{"compound": "Cu2MnAl Heusler alloy", "lab value": "a = 5.968 Å", "method": "BEEF-vdW", "lattice parameter a [Å]": 5.984}